quartz (silicon dioxide) [P3221] | WC (remark: doubtful: it includes the strain energy of another functional's geometry) | formation enthalpy -2.77 eV/atom; vs measured: formation enthalpy -910.6 kJ/mol (298.15 K, CODATA key value)
ilmenite LN | PBE | formation enthalpy -2.60 eV/atom; vs measured: LiNbO3 (hexagonal, R3c): formation enthalpy -1365.2 kJ/mol (298 K)